Crystal & Symmetry & Theory & Incompressibility [GPa] & measured \\
\hline
P2-NaCoO2 & P63/mmc & r2SCAN+U & 158 & - \\
LiHoS2 & R-3m & DFT (PBE) & 49 & - \\
CoCuAl$_{6}$ & Pmc2$_{1}$ & r2SCAN meta-GGA & 117 & - \\
K$_{2}$Ti$_{5}$O$_{8}$N$_{2}$ & C2/m & r2SCAN+rVV10 & 92 & - \\
Ba$_{3}$AgZnP$_{3}$ & P2$_{1}$/m & r2SCAN+rVV10 & 48 & - \\
MnFeO(BO3) & Pnma & r2SCAN+U & 151 & - \\
Ti$_{5}$Nb$_{2}$In$_{2}$B$_{10}$ & P3m1 & DFT (PBE) & 193 & - \\
CsTaS$_{3}$ & Pna2$_{1}$ & r2SCAN+rVV10 & 20 & - \\
Mo$_{4}$SiP$_{3}$ & P-6m2 & r2SCAN meta-GGA & 223 & - \\
antiperovskite Ti$_{3}$InN & - & r2SCAN meta-GGA & 154 & - \\
Ce2Os3Ir & P63/mmc & DFT (PBE) & 200 & - \\
Ce$_{2}$O$_{3}$ & P-3m1 & r2SCAN meta-GGA & 125 & bulk modulus = 107 GPa (hexagonal A-type, powder, 300 K, angle-dispersive X-ray diffraction in diamond anvil cell) \\